Simulation summary

With PBE+D3(BJ), we obtain for Sn3GeS2Se6 (space group P-3m1) (+1.6% biaxial strain in the (0001) plane) a cell parameter a of 3.802 Å, a unit-cell edge length c of 23.23 Å, a crystallographic density D$_x$ of 5.519 g/cm³, a mean nearest-neighbour distance of 2.674 Å, a shortest center-to-vertex distance in the Se coordination polyhedron of 2.634 Å and a longest Se–X distance (X = first-shell neighbor) of 2.723 Å.
With DFT (PBEsol), we obtain for NbP (space group P-6m2) (+0.5% biaxial strain in the (0001) plane) a cell parameter a of 3.307 Å, a unit-cell edge length c of 3.308 Å, a crystallographic density D$_x$ of 6.565 g/cm³, a mean nearest-neighbour distance of 2.526 Å, a shortest center-to-vertex distance in the P coordination polyhedron of 2.526 Å and a longest P–X distance (X = first-shell neighbor) of 2.526 Å. Experimentally, unstrained NbP (α) has a density of 6.4 g/cm³ (X-ray).
With DFT (PBE), we obtain for RbLuSe2 (space group R-3m) a cell parameter a of 4.165 Å, a unit-cell edge length c of 23.93 Å, a crystallographic density D$_x$ of 5.797 g/cm³, a mean nearest-neighbour distance of 2.997 Å, a shortest center-to-vertex distance in the Lu coordination polyhedron of 2.850 Å and a longest Lu–X distance (X = first-shell neighbor) of 2.850 Å. Experimentally, it has a = 4.129, c = 23.614 Å (153 K, X-ray diffraction).
With DFT (PBEsol), we obtain for Ni$_2$ErSi$_2$ (space group I4/mmm) a cell parameter a of 3.900 Å, a unit-cell edge length c of 9.525 Å, a crystallographic density D$_x$ of 7.814 g/cm³, a mean nearest-neighbour distance of 2.423 Å, a shortest center-to-vertex distance in the Ni coordination polyhedron of 2.276 Å and a longest Ni–X distance (X = first-shell neighbor) of 2.276 Å. Measurements on Ni2ErSi2 (I4/mmm) find a = 3.943, c = 9.543 Å (295 K, diffraction).
With DFT (r2SCAN), we obtain for SnSiO4 (space group Pc) a cell parameter a of 5.237 Å, a cell length b of 5.304 Å, a unit-cell edge length c of 9.076 Å, a crystallographic density D$_x$ of 3.400 g/cm³, a mean nearest-neighbour distance of 1.677 Å and a cell angle beta (conventional cell) of 125.2 deg.
With DFT (PBEsol), we obtain for Sc2InGaAl2N6 (space group C2) (at 16 GPa) a cell parameter a of 5.232 Å, a cell length b of 8.971 Å, a unit-cell edge length c of 5.228 Å, a crystallographic density D$_x$ of 5.940 g/cm³, a mean nearest-neighbour distance of 2.051 Å and a shortest center-to-vertex distance in the Ga coordination polyhedron of 2.051 Å.
Calculations on Sc$_2$GeSiO$_7$ (space group Cm) with DFT (PBEsol) yield a cell parameter a of 6.477 Å, a cell length b of 8.612 Å, a unit-cell edge length c of 4.823 Å, a crystallographic density D$_x$ of 3.824 g/cm³, a mean nearest-neighbour distance of 1.753 Å and a cell angle beta (conventional cell) of 102.4 deg.
Calculations on Zn$_6$AuNi$_5$ (space group Pmmm) with DFT (PBEsol) yield a cell parameter a of 3.386 Å, a cell length b of 5.355 Å, a unit-cell edge length c of 8.036 Å, a crystallographic density D$_x$ of 10.06 g/cm³, a mean nearest-neighbour distance of 2.511 Å and a shortest center-to-vertex distance in the Zn coordination polyhedron of 2.481 Å.
With DFT (r2SCAN), we obtain for Nb$_4$LiNa$_3$O$_{12}$ (space group C2) ((001) biaxial strain, ε = +0.75%) a cell parameter a of 5.596 Å, a cell length b of 9.087 Å, a unit-cell edge length c of 10.74 Å, a crystallographic density D$_x$ of 3.888 g/cm³, a mean nearest-neighbour distance of 1.976 Å and a shortest center-to-vertex distance in the O coordination polyhedron of 1.874 Å.
With DFT (r2SCAN), we obtain for TiHfMg$_4$O$_8$ (space group P222$_1$) a cell parameter a of 6.042 Å, a cell length b of 6.072 Å, a unit-cell edge length c of 8.500 Å, a crystallographic density D$_x$ of 4.809 g/cm³ and a mean nearest-neighbour distance of 1.975 Å.
Calculations on Ni$_4$CoSi$_{10}$ (space group C2/m) ((001) biaxial strain, ε = +1%) with DFT (PBEsol) yield a cell parameter a of 12.72 Å, a cell length b of 3.840 Å, a unit-cell edge length c of 9.267 Å, a crystallographic density D$_x$ of 4.905 g/cm³, a mean nearest-neighbour distance of 2.315 Å and a shortest center-to-vertex distance in the Ni coordination polyhedron of 2.319 Å.
With DFT (PBE), we obtain for Cd$_4$STe$_3$ (space group P$\bar{4}$m2) a cell parameter a of 4.569 Å, a unit-cell edge length c of 12.82 Å, a crystallographic density D$_x$ of 5.363 g/cm³ and a mean nearest-neighbour distance of 2.768 Å.